Computed values

mitrofanovite Pt$_{3}$Te$_{4}$ (R$\bar{3}$m, no. 166); HSE06; calculated electronic band gap: 0.0 eV; vs experiment: band gap = 0 eV (trigonal layered mitrofanovite, metallic, no gap)
BaRu2SiP (I4mm); HSE06; calculated electronic band gap: 0.0 eV